According to r2SCAN+rVV10, rhombohedral Fe1 O3 V1 in #161 has a largest site-resolved magnetic moment of 3.69 Bohr magnetons, a volume magnetization μ0M of 0.71 T, an abs(P(EF)) of 100 % and an energy by which FM order is favored over the best competing order of -226 meV per magnetic atom. In experiments on Fe1 O3 V1 (phase not stated), the saturation moment per atom is 0.03 μB (4.2 K, at 11 kG, weak net moment, vibrating coil magnetometer). At the r2SCAN+U level, tetragonal Co1 F2 in #136 shows a largest site-resolved magnetic moment of 2.64 Bohr magnetons, a volume magnetization μ0M of 0.00 T and an energy by which FM order is favored over the best competing order of -12 meV per magnetic atom. When it is measured, the ordered moment is 2.57 μB (rutile, powder, for Co, neutron diffraction). According to r2SCAN+U+rVV10, rhombohedral Cl12 Mn1 Mo2 in #148 has a largest site-resolved magnetic moment of 4.46 Bohr magnetons, a volume magnetization μ0M of 0.00 T and an energy by which FM order is favored over the best competing order of -2.6 meV per magnetic atom. At the r2SCAN level, TiMn2Au2 in I4/mmm shows a largest site-resolved magnetic moment of 4.02 Bohr magnetons, a volume magnetization μ0M of 0.00 T, an abs(P(EF)) of 0.0 % and an energy by which FM order is favored over the best competing order of -174 meV per magnetic atom. At the r2SCAN+rVV10 level, orthorhombic Be1 Cu2 Mn2 P2 in #63 shows a largest site-resolved magnetic moment of 3.55 Bohr magnetons, a volume magnetization μ0M of 0.00 T, an abs(P(EF)) of 0.0 % and an energy by which FM order is favored over the best competing order of -138 meV per magnetic atom. According to PBE, GdFeO3-type BiMnO₃ has a largest site-resolved magnetic moment of 3.12 Bohr magnetons, a volume magnetization μ0M of 0.00 T and an energy by which FM order is favored over the best competing order of -18 meV per magnetic atom. When BiMnO3 (monoclinic distorted perovskite, C2/c) is measured, the saturation moment per atom is 0.784 μB (magnetization). When BiMnO3 (monoclinic perovskite, C2) is measured, the ordered moment is 3.2 μB (for Mn, 20 K, neutron powder diffraction). According to r2SCAN+U+rVV10, monoclinic F1 I3 Mn2 in #5 has a largest site-resolved magnetic moment of 4.00 Bohr magnetons, a volume magnetization μ0M of 0.00 T and an energy by which FM order is favored over the best competing order of -17 meV per magnetic atom. At the r2SCAN+U level, triclinic As2 Cu1 Fe2 H2 O10 in #2 shows a largest site-resolved magnetic moment of 3.96 Bohr magnetons, a volume magnetization μ0M of 0.00 T and an energy by which FM order is favored over the best competing order of -20 meV per magnetic atom. At the r2SCAN level, tetragonal F2 Li1 O2 Os1 in #109 shows a largest site-resolved magnetic moment of 0.87 Bohr magnetons, a volume magnetization μ0M of 0.00 T and an energy by which FM order is favored over the best competing order of -46 meV per magnetic atom. At the r2SCAN level, MnFe2P2 in I4/mmm shows a largest site-resolved magnetic moment of 4.13 Bohr magnetons, a volume magnetization μ0M of 0.71 T, an abs(P(EF)) of 26 % and an energy by which FM order is favored over the best competing order of 93 meV per magnetic atom. At the r2SCAN level, orthorhombic Cs1 F6 Mn1 Tc1 in #74 shows a largest site-resolved magnetic moment of 4.15 Bohr magnetons, a volume magnetization μ0M of 0.00 T and an energy by which FM order is favored over the best competing order of -25 meV per magnetic atom. According to r2SCAN+rVV10, rhombohedral Eu1 K1 S2 in #166 (remark: the magnetic order is undecided) has a largest site-resolved magnetic moment of 6.31 Bohr magnetons, a volume magnetization μ0M of 0.65 T, an abs(P(EF)) of 100 % and an energy by which FM order is favored over the best competing order of 0.0 meV per magnetic atom. According to r2SCAN, tetragonal Fe1 Pd2 Pt1 in #123 has a largest site-resolved magnetic moment of 3.56 Bohr magnetons, a volume magnetization μ0M of 0.92 T, an abs(P(EF)) of 41 % and an energy by which FM order is favored over the best competing order of 28 meV per magnetic atom. According to PBE, monoclinic Cr1 O4 W1 in #12 has a largest site-resolved magnetic moment of 2.24 Bohr magnetons, a volume magnetization μ0M of 0.00 T and an energy by which FM order is favored over the best competing order of -71 meV per magnetic atom. According to r2SCAN, Na2Fe5O7 in C2 has a largest site-resolved magnetic moment of 3.48 Bohr magnetons, a volume magnetization μ0M of 0.00 T and an energy by which FM order is favored over the best competing order of -184 meV per magnetic atom. According to r2SCAN, triclinic F6 Nb1 V1 in #2 has a largest site-resolved magnetic moment of 2.11 Bohr magnetons, a volume magnetization μ0M of 0.40 T and an energy by which FM order is favored over the best competing order of 4.7 meV per magnetic atom.